Simulation summary

Calculations on CdSi [Cmcm] with r2SCAN yield a V/N of 22.4 Å³/atom.

Calculations on Be2Zn3CdSeS3Te2 [P1] with PET-MAD-S 1.6+D3(BJ) (machine-learned potential) yield a V/N of 21.3 Å³/atom.

With SevenNet-0 (machine-learned potential), we obtain for ordered GeAs₀.₂₅P₀.₇₅ [I4mm] a V/N of 19.6 Å³/atom.

Calculations on Cs₂SeI₄ [I4/mmm] with TM yield a V/N of 49.9 Å³/atom.

With PBEsol+D3(BJ), we obtain for LuSbCl6 [C2] a V/N of 25.9 Å³/atom.

Experimentally, unstrained Ta (Im-3m) has a volume of 18.06 Å³/atom (diffraction). Calculations on Ta [Im-3m] (-1.2% uniaxial strain along [111]) with HSE06 yield a V/N of 18.1 Å³/atom.

Calculations on Ti₂NbC [C2/m] with r2SCAN yield a V/N of 14.3 Å³/atom.

With PBEsol, we obtain for ordered Ga₀.₅Al₀.₅N [P4/mmm] (at 12 GPa) a V/N of 8.5 Å³/atom.